SnSSe, sheet by PBE0@PBE => theoretical smallest direct gap 2.255 eV
K2BiAsSnS6 (P3), under biaxial strain of +3% in the (0001) plane by HSE06@PBE => theoretical smallest direct gap 1.980 eV
LaTaO4 (I-4m2) by MS2 => theoretical smallest direct gap 3.236 eV
Mo2Se3Te (P3m1) by GW (G₀W₀@PBE) (remark: doubtful) => theoretical smallest direct gap 1.450 eV; vs experiment: Mo2Se3Te (alloy, P63/mmc): optical gap = 1.42 eV (1 layer, photoluminescence peak)
CdSnI4 (C2/m) by rev-vdW-DF2 => theoretical smallest direct gap 2.051 eV
KAu3S2 (C2/m), ε_[001] = +1.5%, uniaxial by DFT (r2SCAN) => theoretical smallest direct gap 1.492 eV
BaSrZr2O6 (P4/mmm), under biaxial strain of +1.2% in the (001) plane by DFT-PBE => theoretical smallest direct gap 3.201 eV
2H-PbI2 (P-3m1), under biaxial strain of -1.5% in the (0001) plane by DFT (LDA) => theoretical smallest direct gap 2.052 eV; vs experiment: unstrained PbI2 (hexagonal, P-3m1): band gap = 2.3 eV (300 K, direct)